formula	space group	method	volume [Å³/atom]	experiment
Ca2SrPBi	P4/mmm, #123	PBE	32.6	-
HfTiTa2O8	I4/mmm	MACE-MPA-0 (machine-learned potential)	10.4	-
A-type Lu2O3	P-3m1	PBEsol	12.6	Lu2O3 (I213): volume = 13.94 Å³/atom (diffraction)
W4Mo	R-3m	MACE-MPA-0 (machine-learned potential)	16.0	-
K2PdBrCl3	Amm2	PBEsol	29.5	-
Ta2S5	Pmmn, #59	PBEsol	25.5	-
InAlN2	P3m1, #156	PET-OMat-S (machine-learned potential)	13.2	-
SC16 aluminium arsenide	-	MACE-MPA-0+D3(BJ) (machine-learned potential)	21.0	AlAs (F-43m): volume = 22.67 Å³/atom (diffraction)